DFT results

PBEsol0 gives NbTaLi<sub>2</sub>O<sub>6</sub> (space group R-3) ((0001) plane strained biaxially by +2.4%, remaining dimensions unchanged) a calculated energy gap of 4.83 eV.

SevenNet-0 (machine-learned potential) predicts that WCaBa<sub>2</sub>O<sub>6</sub> (space group I4/m) has a volume of 15.5 Å³/atom. Experiment gives it a volume of 14.81 Å³/atom (diffraction).

LDA gives trigonal Se (space group P3<sub>1</sub>21) (under uniaxial strain of +2% in the [11-20] direction, other dimensions fixed) (remark: doubtful: it relaxed to a cell whose proportions differ from the given one's by over 8%) a m<sub>h</sub>* (harmonic average over directions) of 0.160 m0, a strain-induced change in total energy of 1.043 meV/atom and a stress along the uniaxial loading direction (positive for tension) of 0.926 GPa. When unstrained Se (trigonal, P3121) is measured, the hole mass is 1.4 m_e (density-of-states).

AM05 gives PtFe<sub>2</sub>Co (space group P4/mmm) (using the RuFe<sub>2</sub>Pt cell parameters) a net spin moment of 0.00 μB per atom.

MACE-MPA-0 (machine-learned potential) predicts that InBNAs (space group P3m1) has a G<sub>VRH</sub> of 26.26 GPa, a Young's modulus (Voigt–Reuss–Hill average) of 70.37 GPa, an elastic stiffness coefficient c<sub>11</sub> of 111.5 GPa, an elastic stiffness coefficient c<sub>12</sub> of 37.72 GPa, an elastic stiffness coefficient c<sub>13</sub> of 55.55 GPa and an elastic stiffness coefficient c<sub>33</sub> of 153.6 GPa.

revPBE predicts that GeSi<sub>7</sub> (space group P-4m2) (-1% isotropic strain within the (001) plane) has a volume of 20.8 Å³/atom.

PET-OMat-S (machine-learned potential) predicts that NbBGe<sub>2</sub> (space group R3m) has a volume of 15.6 Å³/atom.

LDA gives Mo<sub>2</sub>W<sub>2</sub>Nb<sub>3</sub> (space group Fmm2) (+1.5% isotropic strain within the (001) plane) a N(E) within ~0.2 eV of E<sub>F</sub> of 0.663 states/eV per atom.

PBE+D3(BJ) gives MoWS<sub>2</sub>Se<sub>2</sub> (space group P3m1) (-3% isotropic strain within the (0001) plane) a lowest ω<sub>opt</sub>(Γ) (< 0 if imaginary) of 32.80 cm-1, a relative permittivity ε<sub>r</sub> (electronic contribution, averaged over directions) of 13.13 and a direction-averaged n(0) of 3.623.

r²SCAN gives Cu a volume of 11.5 Å³/atom. Experiment gives it a volume of 11.83 Å³/atom (diffraction).

r²SCAN predicts that Hg<sub>3</sub>SeTe<sub>2</sub> (space group C222) has a volume of 30.0 Å³/atom.

EAM (force field) predicts that FePt4Ni3 (space group P4mm) has a volume of 12.7 Å³/atom.